Computed values

At the HSE06 level, CsGeI3 in R3m shows a Heyd–Scuseria–Ernzerhof (HSE06) energy gap Eg of 1.41 eV. When it is measured, the band gap is 1.63 eV.
At the HSE06 level, the gallium phosphide GaP shows a Heyd–Scuseria–Ernzerhof (HSE06) energy gap Eg of 2.26 eV. As measured, GaP (F-43m) has a band gap of 2.25 eV (zincblende, 300 K).